Simulation summary

[HSE06] CuMgAs (space group No. 129), in the unit cell of NaMgAs: calculated E_g (direct) = 0.230 eV
[PBE] MgHgSeTe (space group No. 160) (remark: doubtful: the gap is so narrow that the bands may be inverted): hole conductivity effective mass (directional harmonic mean) = 0.076 mₑ
[PBEsol] Zr2TiB6 (space group No. 166): bulk modulus = 253 GPa
[PET-OMAD-S (machine-learned potential)] w-BN (space group P63mc), at 16 GPa (remark: without LO-TO splitting): top zone-centre optical mode = 1164 cm-1 [experiment: BN (hexagonal, P63/mmc) at ambient pressure: highest zone-centre phonon 1370 cm⁻¹ (Lorentz oscillator parameters from literature infrared data)]
[r2SCAN] ZrMoGe2 (space group No. 166): density of states N(E) averaged over approximately E_F ± 0.2 eV = 0.588 states/eV per atom, avg. Fermi velocity v_F = 3.222 10⁵ m/s
[MACE-MPA-0+D3(BJ) (machine-learned potential)] rock-salt CaS (space group Fm-3m), +2% uniaxial strain along [001]: energy relative to the unstrained structure = 3.470 meV atom⁻¹, σ (uniaxial, tension positive) = 2.378 GPa
[HSE06] antifluorite diberyllium carbide, under an applied pressure of 20 GPa: calculated E_g (direct) = 5.344 eV
[r2SCAN] NbIr (space group P4/mmm): V/N = 15.8 A^3/atom [experiment: volume 15.65 Å³/atom (diffraction)]
[PBE+D3(BJ)] rock-salt potassium fluoride: V/N = 19.2 A^3/atom [experiment: volume 19.11 Å³/atom (diffraction)]
[PBE] rock-salt titanium monocarbide (space group No. 225): c44 = 170.0 GPa, Voigt-Reuss-Hill Poisson ratio ν_VRH = 0.210, v_L (polycrystal) = 10.02 km/s, transverse sound velocity v_t of the polycrystalline aggregate = 6.075 km/s, elastic-constant Debye temperature T_D = 922.4 K [experiment: C44 178 GPa (halite, single crystal), Poisson's ratio 0.19, longitudinal speed of sound 10.09 km/s (ceramic, 96% dense, pulse-echo ultrasonic), transverse speed of sound 6.1 km/s (ceramic, 96% dense, pulse-echo ultrasonic), Debye temperature 940 K (from elastic constants)]
[r2SCAN] ordered Cd0.5Zn0.5Se (space group No. 115): ΔE_f = -0.78 eV atom⁻¹
[PBEsol] W2MoN3 (space group P-6m2) (remark: without LO-TO splitting): top zone-centre optical mode = 502 cm-1
[revPBE] mercuric sulfide (space group No. 152) (remark: doubtful: it includes the strain energy of another functional's geometry): energy relative to zinc blende = 210.2 meV atom⁻¹
[PBEsol] ZrSiC2 (space group No. 156): shear modulus (VRH average) = 52.63 GPa, VRH-averaged elastic modulus E = 142.7 GPa, c11 = 272.0 GPa, c12 = 92.10 GPa, c13 = 132.2 GPa
[PBE] LuTi3H8 (space group No. 221): density of states N(E) averaged over approximately E_F ± 0.4 eV = 0.428 states/eV per atom, shear modulus (VRH average) = 38.53 GPa, VRH-averaged elastic modulus E = 104.8 GPa, highest phonon frequency at q = 0 for the cell used in the calculation = 1278 cm-1, ΔE_mix vs. Fm-3m LuH2 and Fm-3m TiH2 = 36.68 meV atom⁻¹, Voigt-Reuss-Hill Poisson ratio ν_VRH = 0.360
[r2SCAN] ZnO (space group F-43m): average electron effective mass = 0.18 mₑ [experiment: ZnO (phase not stated): electron mass 0.24 m_e (single crystal, bare mass, above LO phonon frequency, Faraday effect)]
[r2SCAN] vanadium monoarsenide (space group No. 194): density of states N(E) averaged over approximately E_F ± 0.2 eV = 0.706 states/eV per atom, avg. Fermi velocity v_F = 2.055 10⁵ m/s
[PBEsol] CaAl2Si2-type BaMg2As2 (space group P-3m1): shear modulus (VRH average) = 34.97 GPa, VRH-averaged elastic modulus E = 84.77 GPa, c11 = 92.91 GPa, c12 = 27.55 GPa, c13 = 27.31 GPa
[SevenNet-0 (machine-learned potential)] B2 YZn (space group Pm-3m): shear modulus (VRH average) = 20.30 GPa, VRH-averaged elastic modulus E = 54.78 GPa, c11 = 88.19 GPa, c12 = 46.89 GPa, c44 = 20.06 GPa, Voigt-Reuss-Hill Poisson ratio ν_VRH = 0.349 [experiment: C11 99.7 GPa (single crystal, single-crystal measurement), C12 46.5 GPa (single crystal, single-crystal measurement), C44 47.3 GPa (single crystal, single-crystal measurement)]
[PBEsol] B2PSb (space group No. 160), -1.5% uniaxial deformation along [0001]: v_L (polycrystal) = 7.512 km/s, transverse sound velocity v_t of the polycrystalline aggregate = 4.703 km/s, elastic-constant Debye temperature T_D = 633.1 K
[PBEsol] TaNb2 (space group No. 139): bulk modulus = 191 GPa
[PBEsol] zinc-blende aluminium phosphide, -1% uniaxial deformation along [111] (remark: without LO-TO splitting): top zone-centre optical mode = 440 cm-1 [experiment: unstrained AlP (zincblende, F-43m): zone-centre TO phonon 54.5 meV, or 440 cm⁻¹]
[PET-OMAD-S (machine-learned potential)] half-Heusler titanium cobalt antimonide, under an applied pressure of 8 GPa: V/N = 15.6 A^3/atom
[PET-OMAD-S (machine-learned potential)] RuSiO4 (space group No. 109): bulk modulus = 275 GPa
[PBEsol] NaNS3 (space group R-3c): c33 = 13.20 GPa, c44 = 7.96 GPa, Voigt-Reuss-Hill Poisson ratio ν_VRH = 0.311, v_L (polycrystal) = 3.670 km/s, transverse sound velocity v_t of the polycrystalline aggregate = 1.923 km/s, elastic-constant Debye temperature T_D = 242.9 K
[PBEsol] L10 AuCu (space group P4/mmm), at 3 GPa: V/N = 14.0 A^3/atom [experiment: AuCu (P4/mmm) at ambient pressure: volume 14.39 Å³/atom (diffraction)]
[PET-OMAD-S (machine-learned potential)] PtK2 (space group Fm-3m): V/N = 34.9 A^3/atom
[WC] aluminium arsenide, under an applied pressure of 2 GPa: hole conductivity effective mass (directional harmonic mean) = 0.240 mₑ
[PET-OMat-S (machine-learned potential)] Ta2Ag (space group No. 164): V/N = 18.2 A^3/atom
[PBEsol] ordered Mg0.5Hg0.5S (space group No. 115): calculated energy gap = 1.08 eV
[MS2] B3 beryllium sulphide: V/N = 14.2 A^3/atom
[PET-OMAD-S (machine-learned potential)] AgLi (space group No. 141): shear modulus (VRH average) = 22.05 GPa, VRH-averaged elastic modulus E = 57.88 GPa, c11 = 61.25 GPa, c12 = 40.09 GPa, c13 = 48.36 GPa, c33 = 74.66 GPa